Simulation summary

formula	symmetry	system	expt.	functional	remark	top zone-centre optical mode [cm⁻¹]
MoNi9Sb2	P4/mmm	-	-	MACE-MPA-0 (machine-learned potential)	without LO-TO splitting	218
CoPtPdCu	F-43m	-	-	DFT-PBEsol	without LO-TO splitting	214
CdHgSSe	P3m1	-2.4% equibiaxial strain in (0001)	-	Stillinger-Weber (force field)	without LO-TO splitting	366
V2CoSn	Immm	-	-	PET-OMat-S (machine-learned potential)	without LO-TO splitting	278
YCuO3	R-3c	-	-	SevenNet-l3i5 (machine-learned potential)	without LO-TO splitting	551
AgInTe2	P3m1	-	AgInTe2 (I-42d): highest zone-centre phonon 168 cm⁻¹ (far-infrared reflectivity)	DFT-r2SCAN	without LO-TO splitting	185
C6H3I3	P212121	pressurized to 4.5 GPa	-	HSE06+D3	without LO-TO splitting	3219
Rb3NbO8	I-42m	-	highest zone-centre phonon 838 cm⁻¹ (powder, Raman)	DFT-r2SCAN	without LO-TO splitting	911
AgYF4	P4/mmm	-	-	DFT-PBEsol	without LO-TO splitting	416
CaLaAu2Pb2	P-3m1	-	-	MACE-MPA-0 (machine-learned potential)	without LO-TO splitting	161
ErNiGa5	P4/mmm	-	-	SevenNet-0 (machine-learned potential)	without LO-TO splitting	224
Cu2Sb2O2SSe	P4mm	-	-	MACE-MPA-0+D3(BJ) (machine-learned potential)	without LO-TO splitting	375